* wurtzite InAs (P63mc): PET-MAD-S 1.6 (machine-learned potential) volume 28 Å³ per atom; vs measured: InAs (F-43m): volume 27.79 Å³/atom (diffraction)
* NbTaO5 (No. 107), at a pressure of 6 GPa: PBE volume 18 Å³ per atom
* TaGe (No. 194): PET-MAD-S 1.6 (machine-learned potential) volume 22 Å³ per atom
* NiPd4Ca4As5 (No. 63): PBE volume 20 Å³ per atom